r2SCAN+rVV10 predicts that antimony on a lattice site in hcp Co (1 in every 36 substituted) (remark: doubtful) has a net spin magnetisation per cell of 60.39 μB. DFT-r2SCAN predicts that AgGaPtO4 in Imma has a lattice constant a of 6.009 Å, a cell parameter along the b axis of 6.387 Å and a c-axis length of 8.818 Å. DFT (LDA) predicts that a (100)-oriented BaCoAuP surface in P4/nmm, no. 129 (7.6 Å slab) has a net magnetization of 0.00 Bohr magnetons per atom. DFT (LDA) gives the (10-10) surface of PdNi5 in P-3m1 (8.8 Å film) a net magnetization of 0.60 Bohr magnetons per atom. DFT-r2SCAN gives a (001)-oriented RhSbS surface in P2$_1$3, no. 198 (12.0 Å slab) an electron affinity (EA) of 4.62 eV. DFT-HSE06 predicts that a neutral titanium vacancy defect in Ti$_2$WCu in P4/mmm, no. 123 (32-atom host supercell, chemical potentials taken from the elemental phases) (remark: doubtful: it includes the strain energy of another functional's geometry) has a formation enthalpy of 3.35 eV. When KO (Cmce) is measured, the volume is 19.10 Å³/atom (diffraction). r2SCAN+D3(BJ)-ATM predicts that KO in Cmce, no. 64 has a V/N of 18.5 Å³ per atom. SOGGA gives a (110)-oriented SrCd$_2$ surface in Imma, no. 74 (4.3 Å slab) a surface energy γ of 0.78 J m⁻². optB88-vdW gives an arsenic dopant on a sulfur site (site 1 of 2) in AuAgS$_4$ in P2/c, no. 13 (1 in every 16 substituted) (remark: doubtful: it includes the strain energy of another functional's geometry) a substitution energy of 0.64 eV. rMS-RPBEl gives Ag$_2$GaAl$_4$ in R$\bar{3}$m, no. 166 a DOS within ~0.4 eV of E$_F$ of 0.307 states/eV per atom. DFT-PBEsol gives TiCo$_2$ in Pnma, no. 62 an enthalpy of formation of -0.32 eV atom⁻¹. DFT-r2SCAN gives a selenium dopant on an oxygen site (site 3 of 3) in WPO$_5$ in C2/c, no. 15 (1 in every 20 substituted) a substitution energy of 3.98 eV. PET-MAD-S 1.6+D3(BJ) (machine-learned potential) predicts that At2BrCl5 in Cm has a Voigt–Reuss–Hill shear modulus of 5.65 GPa, an aggregate Young's modulus Y (VRH) of 14.68 GPa, a highest Γ-point phonon frequency of the simulation cell of 297.2 cm^-1, a mixing energy relative to AtCl$_3$ and AtBr$_3$ in the Cmc21 structure of 5.272 meV per atom and a Poisson's ratio (Voigt–Reuss–Hill average) of 0.300. EAM (force field) gives the (110) surface of Ti2Fe in I4/mmm (10.4 Å film) a surface energy γ of 1.62 J m⁻². DFT-r2SCAN predicts that an antimony dopant on a tellurium site (next to 6 Sn) in Sn$_4$Ge$_2$S$_3$Te$_3$ in Pm, no. 6 (1 in every 6 substituted) has a substitution energy of 0.69 eV. DFT-r2SCAN predicts that neutral silver on the aluminum site (site 1 of 2) in TiAgAl$_2$ in I$\bar{4}$m2, no. 119 (calculated in a cell of 36 atoms) has a mean radial displacement of the defect's first coordination shell (positive outward) of 0.026 Å and a maximum displacement of a host atom from its unrelaxed position of 0.118 Å. HISS predicts that a film, in (11$\bar{2}$0) orientation, of GdB$_2$ (thickness of about 8 Å, with substitution of the outermost Gd by Y) has a net magnetization of 1.45 Bohr magnetons per atom. LDA (VWN) predicts that a film, in (10$\bar{1}$0) orientation, of Mo$_2$Zn (approximately 12 Å thick, {211} in cubic notation, with tungsten replacing the outermost molybdenum) has a DOS within ~0.2 eV of E$_F$ of 0.755 states/eV per atom. DFT-PBEsol predicts that a neutral nitrogen vacancy defect in Ba$_4$Zn$_4$N in I4/mmm, no. 139 (36-atom host supercell, chemical potentials taken from the elemental phases) has a formation enthalpy of 1.10 eV. PET-OMAD-S (machine-learned potential) gives InAu$_3$ in Fm$\bar{3}$m, no. 225 (remark: doubtful: the cell and its end members may not have kept one structure) an alloy formation energy referenced to the Im$\bar{3}$m phases of gold and indium of -111.0 meV per atom. DFT-HSE06 predicts that ScNbO$_4$ in C2/c, no. 15 has an enthalpy of formation of -3.19 eV atom⁻¹. DFT-r2SCAN predicts that a nickel dopant on a platinum site (site 2 of 3) in Pt$_5$Zn in P4/mmm, no. 123 (1 in every 20 substituted) has a lattice constant a of 2.756 Å, a c-axis length of 11.65 Å, a mean dopant-site bond length (CN = 12) of 2.715 Å and a change in average atomic volume of -1.157 %. MVS gives a (100)-oriented Sr$_2$HfTe$_4$ surface in Pbam, no. 55 (8.2 Å slab) an electron affinity (EA) of 3.33 eV. DFT-HSE06 gives TaMo$_2$ in P4/mmm, no. 123 a calculated bandgap energy of 0.00 eV. DFT-PBEsol predicts that the (100) surface of Ta5Mo4 in I4/mmm (9.6 Å film) has a surface energy γ of 3.73 J m⁻². DFT (LDA) gives a (100)-oriented NaAg$_2$AsO$_4$ surface in I$\bar{4}$2m, no. 121 (4.9 Å slab) an electron affinity (EA) of 4.13 eV. DFT-r2SCAN gives Hf$_6$Zr$_2$Mn in P$\bar{6}$2m, no. 189 a DOS within ~0.4 eV of E$_F$ of 1.076 states/eV per atom. Measurements on TiRh3 (Pm-3m) find a band gap of 0 eV (a metal, no gap). optB88-vdW predicts that L12 TiRh$_3$ has a calculated bandgap energy of 0.00 eV. PET-MAD-S 1.6 (machine-learned potential) gives ZrNb$_5$Ir$_2$ in P$\bar{4}$m2, no. 115 a V/N of 17.5 Å³ per atom. r2SCAN+D3(BJ) gives a neutral selenium vacancy defect (site 3 of 3) in Hf$_2$Sn$_2$S$_5$Se$_3$ in Pm, no. 6 (calculated in a cell of 24 atoms) a mean radial displacement of the defect's first coordination shell (positive outward) of 0.041 Å and a maximum displacement of a host atom from its unrelaxed position of 0.077 Å. DFT-r2SCAN predicts that InAlGa2P3Sb in Pm, no. 6 has a speed of sound (longitudinal, polycrystalline) of 5.423 km s⁻¹, a transverse sound velocity v$_t$ of the polycrystalline aggregate of 3.103 km s⁻¹ and a Debye temperature Θ$_D$ from the average sound velocity of 357.6 K. HSE12 predicts that an ultrathin sheet of HfTe$_2$ in R$\bar{3}$m, no. 166 (2-layer stack) has an ionization energy of 4.95 eV.